| compound | space group | system | theory | result | measured |
|---|---|---|---|---|---|
| Er3Mn2V3O14 | #166 | - | PBE+U | unit-cell parameter a 7.145 Å; c lattice constant 16.87 Å | - |
| Mg2CdZnO4 | #123 | -1.5% biaxial strain in the (001) plane | GGA-PBEsol | unit-cell parameter a 4.334 Å; c lattice constant 4.463 Å; ρ 5.751 g cm⁻³; mean nearest-neighbour (NN) spacing 2.167 Å; minimum distance from Mg to its nearest neighbors 2.167 Å; distance from magnesium to the furthest atom in its first coordination sphere 2.232 Å | - |
| Hf2ZrNb3N6 | P3m1 | +2% biaxial strain in the (0001) plane | LDA | unit-cell parameter a 3.195 Å; c lattice constant 14.98 Å; ρ 10.17 g cm⁻³; mean nearest-neighbour (NN) spacing 2.215 Å; minimum distance from Hf to its nearest neighbors 2.215 Å; distance from hafnium to the furthest atom in its first coordination sphere 2.235 Å | - |
| LaSc2SbO6 | #155 | - | GGA-PBE | unit-cell parameter a 5.757 Å; c lattice constant 13.97 Å; ρ 5.550 g cm⁻³; mean nearest-neighbour (NN) spacing 2.143 Å | - |
| ZnSO4 | F-43m | - | GGA-PBE | unit-cell parameter a 7.876 Å; ρ 2.195 g cm⁻³; mean nearest-neighbour (NN) spacing 1.555 Å | ZnSO4 (Pnma): density = 3.8 g/cm³ |
| HfZr3O8 | #115 | - | GGA-PBE | unit-cell parameter a 3.616 Å; c lattice constant 10.54 Å; ρ 6.985 g cm⁻³; mean nearest-neighbour (NN) spacing 2.076 Å; minimum distance from O to its nearest neighbors 2.073 Å; distance from oxygen to the furthest atom in its first coordination sphere 2.079 Å | - |
| Y3Ni8B6 | #69 | - | GGA-PBE | unit-cell parameter a 5.018 Å; lattice parameter b 8.653 Å; c lattice constant 17.51 Å | - |
| zinc-blende GaAs | F-43m | +1% uniaxial strain along [111] | GGA-PBEsol | unit-cell parameter a 5.673 Å; ρ 5.263 g cm⁻³; mean nearest-neighbour (NN) spacing 2.453 Å; minimum distance from Ga to its nearest neighbors 2.453 Å; distance from gallium to the furthest atom in its first coordination sphere 2.465 Å; ⟨ε⊥⟩ -0.178 % | unstrained GaAs (F-43m): a = 5.65 Å (300 K); unstrained GaAs (zincblende, F-43m): density = 5.316 g/cm³ (300 K) |
| In2Si2O7 | Fd-3m | at 6 GPa | r²SCAN | unit-cell parameter a 9.373 Å; ρ 6.417 g cm⁻³; mean nearest-neighbour (NN) spacing 1.852 Å; average distance from the Si site to its 6 nearest neighbors 1.786 Å | In2Si2O7 (C2/m) at ambient pressure: density = 5112 kg/m³; In2Si2O7 (Fd-3m) at ambient pressure: a = 9.413 Å (powder, X-ray diffraction) |
| Co20Al3B6 | Fm-3m | - | GGA-PBE | unit-cell parameter a 10.45 Å | - |
| Hg6ZnSeTe6 | R3m | - | GGA-PBE | unit-cell parameter a 4.627 Å; c lattice constant 79.34 Å; ρ 7.157 g cm⁻³; mean nearest-neighbour (NN) spacing 2.803 Å; minimum distance from Te to its nearest neighbors 2.684 Å; distance from tellurium to the furthest atom in its first coordination sphere 2.888 Å | - |
| Ni2Zn3Si | #227 | - | GGA-PBE | unit-cell parameter a 10.73 Å; ρ 7.337 g cm⁻³; mean nearest-neighbour (NN) spacing 2.420 Å; minimum distance from Zn to its nearest neighbors 2.497 Å; distance from zinc to the furthest atom in its first coordination sphere 2.850 Å | a = 10.718 Å (eta (unfilled Ti2Ni type)) |